TiRu₂P₂ in I4/mmm | TM | V/N: 14.0 Å³/atom
KTlInTaSe4 in I222 | r²SCAN | V/N: 31.5 Å³/atom
InGa3Al2As6 in Pmm2 | GFN1-xTB (tight binding) | V/N: 23.4 Å³/atom
YAlO₃ in Pnma, under 9 GPa pressure | PET-OMat-S (machine-learned potential) | V/N: 10.0 Å³/atom; vs experimental value: YAlO3 (P63/mmc) at ambient pressure: volume = 12.34 Å³/atom (diffraction)
Ba2Ge in Fm-3m | PBEsol | V/N: 40.4 Å³/atom; vs experimental value: Ba2Ge (Pnma): volume = 38.42 Å³/atom (diffraction)
Rb2Mg2AsSb in P4mm | r²SCAN | V/N: 31.4 Å³/atom
Na3CuAgAuC6 in Cm | r²SCAN | V/N: 17.8 Å³/atom
CsHS3 in P21 | PBE0 | V/N: 29.5 Å³/atom
NaCl-type LaO, (001) biaxial strain, ε = +1.5% | CHGNet 0.3.0 (machine-learned potential) | V/N: 17.5 Å³/atom
B19 TiAu in Pmma, +1.5% biaxial strain in the (001) plane | MS-PBEl | V/N: 17.0 Å³/atom; vs experimental value: unstrained TiAu (Pm-3m): volume = 17.23 Å³/atom (diffraction)
RbInO₂ in R3m | PBEsol | V/N: 15.3 Å³/atom
SrCoS2O8 in C2/m | r²SCAN+rVV10 | V/N: 12.7 Å³/atom
SrCo₃Ga₂ in P6/mmm | PBEsol | V/N: 15.1 Å³/atom
Mg₂PdAg in P4/mmm | r²SCAN | V/N: 16.8 Å³/atom
Mo₃Pd in Pm3̄n | PET-OMat-S (machine-learned potential) | V/N: 15.6 Å³/atom
Ag₃TiF₇ in R3m, +2% uniaxial strain parallel to [112̄0] | r²SCAN | V/N: 13.3 Å³/atom
Sr₂Au₂Sn in C2/m | HSE06 | V/N: 27.6 Å³/atom
PbMg₄SeTe₄ in I4/mmm, under 2 GPa pressure | r²SCAN | V/N: 26.0 Å³/atom
B2 CoGa | N12-SX | V/N: 11.5 Å³/atom; vs experimental value: volume = 11.92 Å³/atom (diffraction)
Li2SiS3 in Cmc21, at 8 GPa | PBEsol | V/N: 16.6 Å³/atom
Ce₃CoSn in Pm3̄m | optB86b-vdW+U | V/N: 26.3 Å³/atom
CaTiGa in P4/nmm | HSE12s+SOC | V/N: 23.5 Å³/atom
LaPbSbO₆ in P312, under 5 GPa pressure | BLYP | V/N: 15.2 Å³/atom
Y₆Cu₂AlIn₃ in I4mm | r²SCAN+SOC | V/N: 24.1 Å³/atom